When rock-salt vanadium(II) oxide (Fm-3m) (+3% biaxial strain in (110), no Poisson relaxation) is calculated with MACE-MPA-0 (machine-learned potential), the energy relative to the unstrained cell is 20.91 meV/atom and the mean in-plane stress, positive in tension is 10.77 GPa.
We ran PBE+D3(BJ) on nevskite (BiSe) (P-3m1) and found that its volume is 29.0 Å³/atom. In experiments on BiSe (Fm-3m), the volume is 26.87 Å³/atom (diffraction).
When Ba2ZrPbO6 (P4/mmm) ((001) in-plane biaxial strain of -1.5%) is calculated with GGA-PBE (remark: doubtful), the energy relative to the unstrained cell is 6.679 meV/atom.
We ran r²SCAN on ZrTiS4 (P-3m1) (+3.6% shear deformation between [0001] and [1-100]) and found that its theoretical smallest direct gap is 0.549 eV.
We ran GGA-PBE on cubic perovskite lead zirconium oxide and found that its shear modulus (Hill average) is 78.79 GPa, its Young's modulus (Hill average) is 202.5 GPa, its elastic constant C11 is 295.4 GPa, its elastic constant C12 is 87.78 GPa and its elastic constant C44 is 65.45 GPa. When it is measured, the C11 is 212.3 GPa (cubic perovskite, single crystal, paraelectric phase, about 151 K above the antiferroelectric transition, Brillouin light scattering) and the C44 is 71.3 GPa (cubic perovskite, single crystal, paraelectric phase, about 151 K above the antiferroelectric transition, Brillouin light scattering).
We ran PET-OMat-S (machine-learned potential) on Fe2Co3Pt3 (P4mm) (-0.5% [100] uniaxial strain) and found that its volume is 13.0 Å³/atom.
When HfSi5C6 (P3m1) is calculated with PET-OMAD-S+D3(BJ) (machine-learned potential) (remark: without LO-TO splitting), the highest zone-center phonon is 901 cm-1.
When PbSrRu2O6 (Fm-3m) (in the BaSrRu2O6 lattice) is calculated with BLYP, the magnetic moment is 0.35 μB/atom.
We ran optB86b-vdW on WSn3Te8 (P-6m2) and found that its density of states within about 0.4 eV of the Fermi level is 0.588 states/eV per atom.
When Al4Hf2C5 (R-3m) is calculated with PET-OMat-S (machine-learned potential), the volume is 11.9 Å³/atom.
We ran PBE+D3(BJ) on V2SSe2 (P-3m1) and found that its lattice constant a is 3.685 Å, its lattice constant c is 9.641 Å, its density is 4.276 g/cm³, its mean distance to the nearest neighbour is 2.271 Å, its shortest distance from S to its first shell of neighbours is 2.164 Å and its longest distance from S to its first shell of neighbours is 2.164 Å.
We ran GGA-PBEsol on B2 MnPd (Pm-3m) (remark: not the ground state) and found that its volume is 14.5 Å³/atom. As measured, it has a volume of 15.63 Å³/atom (diffraction).
When KInTi2O6 (I-42m) (at 4 GPa) is calculated with PW91, the theoretical band gap is 1.68 eV.
When Ba3Sn2TiO9 (P4/mmm) is calculated with r2SCAN+rVV10, the electron effective mass is 0.27 m_e.
When Hf2ZrC2N (P3m1) is calculated with RPBE, the density of states within about 0.2 eV of the Fermi level is 0.168 states/eV per atom.
When Hf4AlN3 (P63/mmc) (+1% biaxial strain in the (0001) plane) is calculated with PET-MAD-S 1.6 (machine-learned potential), the energy relative to the unstrained cell is 2.640 meV/atom and the mean in-plane stress, positive in tension is 3.120 GPa.
We ran PW91 on SnSi5C6 (P3m1) and found that its theoretical smallest direct gap is 2.453 eV.
When Ca6NiAu7 (R-3) is calculated with GGA-PBE, the largest spin moment on one atom is 0.000 μB.
When BaAl2ZrO6 (P21/m) (at 3 GPa) is calculated with HSE06@PBE, the theoretical smallest direct gap is 4.430 eV.
When Zn6SSe2Te3 (P3m1) is calculated with r²SCAN, the electron effective mass is 0.14 m_e.
When a two-dimensional crystal of Mo4S3O5 is calculated with GGA-PBE (remark: doubtful), the electron affinity is 4.35 eV.
When NbW2C3 (P-6m2) (P3m1 order with 33% unlike pairs) is calculated with PW91 (remark: doubtful), the density of states within about 0.4 eV of the Fermi level is 0.308 states/eV per atom.
We ran GGA-PBE on gamma-molybdenum monocarbide and found that its volume is 10.4 Å³/atom.
When silicon(IV) selenide (SiSe2) (P-3m1) is calculated with HSE, the theoretical band gap is 0.98 eV. As measured, SiSe2 (phase not stated) has a band gap of 2.4 eV.